First-principles data

With DFT (r2SCAN), we obtain for CaMgCr4O8 (F-43m) (remark: not the ground state) a directionally averaged hole effective mass (harmonic mean) of 3.907 mₑ and a largest local spin magnetic moment μ$_{spin}$ of 2.901 μB.
Calculations on Pb$_{2}$AlGa$_{3}$O$_{8}$ (P1) with DFT (LDA) (remark: doubtful) yield a directionally averaged hole effective mass (harmonic mean) of 1.984 mₑ.
Calculations on Mg2InGa3O8 (R-3m) with PW91 (remark: doubtful) yield a directionally averaged hole effective mass (harmonic mean) of 1.663 mₑ.
Calculations on an atomically thin sheet of MoSeTe (R3m) (1-layer slab) with r2SCAN+D3(BJ) yield a directionally averaged hole effective mass (harmonic mean) of 0.761 mₑ.
Calculations on Ga4AlP4N (Cm) with DFT (r2SCAN) yield a directionally averaged hole effective mass (harmonic mean) of 0.373 mₑ.
With revPBE, we obtain for ZrGeSi$_{4}$N$_{8}$ (Pm) a directionally averaged hole effective mass (harmonic mean) of 1.291 mₑ.
Experimentally, MoSe2 (P63/mmc) has a hole mass of 0.6 m_e (monolayer, 80 K, micro-ARPES). With DFT (LDA), we obtain for rhombohedral MoSe$_{2}$ a directionally averaged hole effective mass (harmonic mean) of 0.937 mₑ.
Calculations on WMo$_{3}$Se$_{3}$S$_{3}$Te$_{2}$ (Pm) with PBE+D3(BJ) yield a directionally averaged hole effective mass (harmonic mean) of 3.167 mₑ and a WMo$_{3}$Se$_{6}$Te$_{2}$–WMo$_{3}$S$_{6}$Te$_{2}$ mixing energy (Pm endmembers as reference) of -2.018 meV atom⁻¹.
With DFT (PBE), we obtain for ilmenite-type ZnSnO$_{3}$ (R-3) a directionally averaged hole effective mass (harmonic mean) of 2.574 mₑ.
With mBJ, we obtain for Hf$_{2}$SiGeO$_{8}$ (Immm) a directionally averaged hole effective mass (harmonic mean) of 2.027 mₑ.
Calculations on TiZrSn2S8 (C2/m) with SCAN yield a directionally averaged hole effective mass (harmonic mean) of 0.353 mₑ.
Calculations on Mo2Se3Te (Pmc21) with GLLB-SC yield a directionally averaged hole effective mass (harmonic mean) of 1.077 mₑ.
Calculations on AlInP$_{2}$ (P-4m2) with DFT (LDA) yield a directionally averaged hole effective mass (harmonic mean) of 0.235 mₑ and an AlP–InP mixing energy (F-43m endmembers as reference) of 10.87 meV atom⁻¹.
With r2SCAN+D3(BJ), we obtain for an atomically thin sheet of V$_{2}$MoO$_{8}$ a directionally averaged hole effective mass (harmonic mean) of 5.747 mₑ.
With DFT (PBE), we obtain for La$_{2}$ScInO$_{6}$ (P2$_{1}$/c) (remark: doubtful) a directionally averaged hole effective mass (harmonic mean) of 1.681 mₑ.
Calculations on Y$_{4}$Bi$_{2}$NbSbO$_{14}$ (C2/m) with DFT (PBE) (remark: doubtful) yield a directionally averaged hole effective mass (harmonic mean) of 2.124 mₑ.
With DFT (PBE), we obtain for MgCdF$_{4}$ (P4/mmm) a directionally averaged hole effective mass (harmonic mean) of 2.050 mₑ.
Calculations on InAlO$_{3}$ (R3c) with DFT (PBEsol) yield a directionally averaged hole effective mass (harmonic mean) of 2.686 mₑ, a Voigt–Reuss–Hill shear modulus of 101.8 GPa, an aggregate Young's modulus Y (VRH) of 257.2 GPa, an elastic modulus C$_{11}$ of 376.0 GPa, an elastic modulus C$_{12}$ of 155.3 GPa and an elastic modulus C$_{13}$ of 92.40 GPa.
With DFT (r2SCAN), we obtain for SnBiSbTe$_{4}$ (C2/m) a directionally averaged hole effective mass (harmonic mean) of 0.156 mₑ.
Calculations on an atomically thin sheet of Hf$_{2}$ZrTi$_{2}$S$_{10}$ (C2) (1-layer slab) with PBE+D3(BJ) yield a directionally averaged hole effective mass (harmonic mean) of 0.209 mₑ.
With DFT (PBE), we obtain for Cd$_{6}$Hg$_{2}$MgZnSe$_{10}$ (P1) a directionally averaged hole effective mass (harmonic mean) of 0.137 mₑ.
With r2SCAN+SOC, we obtain for a sheet of In4Te2SeS (Pm) (2 layers) a directionally averaged hole effective mass (harmonic mean) of 1.839 mₑ.
With DFT (PBE), we obtain for TlIn$_{2}$SbS$_{4}$ (I-42m) a directionally averaged hole effective mass (harmonic mean) of 0.535 mₑ.
Calculations on Ba$_{2}$SO$_{5}$ (C2/m) with PW91 (remark: doubtful) yield a directionally averaged hole effective mass (harmonic mean) of 3.073 mₑ.
With DFT (PBEsol), we obtain for Y$_{3}$In$_{2}$Al$_{3}$N$_{8}$ (Cm) a directionally averaged hole effective mass (harmonic mean) of 0.657 mₑ.
With PBE+D3(BJ), we obtain for InAl$_{3}$O$_{6}$ (R3) a directionally averaged hole effective mass (harmonic mean) of 2.132 mₑ.
Calculations on KLaTi$_{2}$O$_{6}$ (I-42m) with DFT (LDA) (remark: doubtful) yield a directionally averaged hole effective mass (harmonic mean) of 1.148 mₑ.
With SCAN, we obtain for Sc2AlInN4 (Cmmm) a directionally averaged hole effective mass (harmonic mean) of 0.334 mₑ.
With DFT (PBEsol), we obtain for Ga$_{4}$Al$_{2}$P$_{5}$N (C2) a directionally averaged hole effective mass (harmonic mean) of 0.261 mₑ, a Voigt–Reuss–Hill shear modulus of 55.01 GPa, an aggregate Young's modulus Y (VRH) of 138.6 GPa, a maximum phonon frequency at Γ (simulation cell) of 584.1 cm-1, a Ga$_{2}$AlN$_{3}$–Ga$_{2}$AlP$_{3}$ mixing energy (I-4m2 endmembers as reference) of 69.75 meV atom⁻¹ and a Poisson's ratio (Hill) of 0.260.
With RPBE, we obtain for Ga$_{10}$P$_{8}$SbAs (Pm) a directionally averaged hole effective mass (harmonic mean) of 0.206 mₑ.
Calculations on an atomically thin sheet of HfSn$_{2}$S$_{6}$ (C2/m) (number of layers: 2) with DFT (LDA) yield a directionally averaged hole effective mass (harmonic mean) of 0.374 mₑ.
With TPSS, we obtain for BiSbSe$_{2}$Te (R-3m) a directionally averaged hole effective mass (harmonic mean) of 0.152 mₑ.